First-principles data

[PBE] BeNiTmSi [No. 63]: V/N = 15 Å³/atom
[PBE] CsI [I4/mmm]: V/N = 94 Å³/atom; vs expt.: CsI (Pm-3m): volume 47.62 Å³/atom (diffraction)